beta-InSe by PBE+D3(BJ) → computed direct band gap 0.357 eV [experiment: band gap = 1.28 eV]
Zr10Al6O in P-31m, biaxial ε∥ = -3.6%, (11-20) plane by DFT (PBE) → average DOS within approximately ±0.4 eV of the Fermi level 0.792 states/eV per atom, average in-plane stress (tensile positive) -7.853 GPa
Sc3Ga2AlN6 in Cm, +1.6% biaxial (100) strain at constant perpendicular cell length by DFT (r2SCAN) → average electronic part of the relative permittivity 5.917, n_avg (long-wavelength limit, mean over directions) 2.432
Sb2Si2O7 in Fd-3m by DFT (PBEsol) → calculated density 5.934 g/cm3, average nearest-neighbor distance ⟨dNN⟩ 1.910 Å, lattice parameter a 9.732 Å, average Si-site bond length (6 nearest neighbors) 1.836 Å